C12H16Cl2N2Si (P-1): theory against experiment

Volume. Calculations give 9.75 Å³/atom with r2SCAN+rVV10. Measurements give 10.39 Å³/atom (173 K, diffraction).